- K₂PdF₃Br (010) surface in Amm2, 14.8 Å slab: PBEsol ionization potential (IP) 4.59 eV
- gallium tantalate (110) surface in C2/m, 3.6 Å slab: MS-PBEl ionization potential (IP) 7.28 eV
- ordered CdS₀.₇₅Te₀.₂₅ (11-20) surface in R3m, 8.5 Å slab: BLYP+D3 ionization potential (IP) 5.17 eV
- K₂PtH₄ (100) surface in P4₂/mnm, 5.6 Å slab: r2SCAN ionization potential (IP) 4.91 eV
- yttrium bromide in R-3, free-standing 2D crystal, 2 monolayers: rVV10 ionization potential (IP) 7.50 eV
- AlSiO₃ (10-10) surface in P-31m, 8.2 Å slab: HSE06 ionization potential (IP) 6.71 eV
- InSe₃ in P1, free-standing 2D crystal, 2 monolayers: HSE06+D3 (remark: doubtful) ionization potential (IP) 5.44 eV
- Ga₃N₂P (100) surface in C2, 15.2 Å slab: OFR2 ionization potential (IP) 5.48 eV
- KPbP in P63mc, (11-20) surface, 6.2 Å film: HISS ionization potential (IP) 3.88 eV
- TiGeTe6 in C2/m, sheet, 2 layers: rev-vdW-DF2 ionization potential (IP) 4.97 eV
- ordered Si₀.₅Sn₀.₅ (001) surface in I2₁3, slab thickness 3.6 Å, H-passivated: PBEsol ionization potential (IP) 4.45 eV
- TiSiC₂ (110) surface in Pmc2₁, 11.4 Å slab: r2SCAN ionization potential (IP) 4.41 eV
- HfSnPtSe₆, neutral Hf_Sn in a sheet, periodic cell with 36 atoms: mTASK ionization potential (IP) 6.03 eV
- antifluorite dimagnesium carbide (111) surface, 18.8 Å slab: HSE12s ionization potential (IP) 3.23 eV
- Fr₂KYBr₆ (110) surface in Fm-3m, 8.2 Å slab: PBEsol ionization potential (IP) 6.18 eV
- RbLiCdS₂ (010) surface in C2/m, 8.4 Å slab: r2SCAN+D3(BJ)-ATM ionization potential (IP) 4.77 eV
- Rb₂MoO₂S₂ (001) surface in C2/c, 4.2 Å slab: sX-LDA ionization potential (IP) 6.05 eV
- KTaO3 in R-3, (10-11) surface, 13.6 Å film: optB86b-vdW ionization potential (IP) 5.92 eV
- SrGeF, thin film exposing the (11-20) face, thickness ≈ 8 Å, indices referred to the ordered cell: HSE06 ionization potential (IP) 3.53 eV
- hafnium trisulfide, free-standing 2D crystal: HSE06 ionization potential (IP) 6.51 eV
- SrSbS₂I (010) surface in P2₁/m, 10.5 Å slab: PBEsol ionization potential (IP) 5.31 eV
- KLiS, thin film exposing the (100) face, ~13 Å thick, outermost K replaced by Rb: r2SCAN ionization potential (IP) 3.89 eV
- CuNiSbS3 in P212121, (010) surface, 11.1 Å film: PBEsol ionization potential (IP) 5.18 eV
- CaZnSbH (11-20) surface in R3m, 4.3 Å slab: mBEEF ionization potential (IP) 4.82 eV
- HgSbAs (11-20) surface in P3m1, 9.9 Å slab: r2SCAN+SOC ionization potential (IP) 4.59 eV
- Ag₂Cu₂TeO₆, thin film exposing the (010) face, ~9 Å thick, indexed on the ordered crystal's axes, outermost Cu replaced by Zn: PBEsol ionization potential (IP) 4.72 eV
- K₂HOBr (010) surface in P2₁/m, 6.3 Å slab: r2SCAN+D3(BJ)-ATM ionization potential (IP) 4.75 eV
- ordered ZrS₁.₅Se₀.₅ in C2/m, free-standing 2D crystal, 2 monolayers: HSE06+D3 ionization potential (IP) 6.68 eV [experimental value: ZrS1.5Se0.5 (alloy, P-3m1): ionisation energy = 6.74 eV ((001) face, photoemission threshold)]
- Cd₃Zn₂S₂Se₃ (11-20) surface in R3m, 8.2 Å slab: optPBE-vdW ionization potential (IP) 5.98 eV
- scandium(III) selenide (010) surface in Fddd, 10.7 Å slab: HSE06 ionization potential (IP) 5.90 eV
- Ca₂RhF₈ (001) surface in C2/m, 12.7 Å slab: HSE12s (remark: doubtful: this k-mesh is coarse for a metal) ionization potential (IP) 8.55 eV
- potassium hexafluoronickelate(IV) in Fm-3m, (111) slab, 14.0 Å slab: v2-sregTM ionization potential (IP) 7.86 eV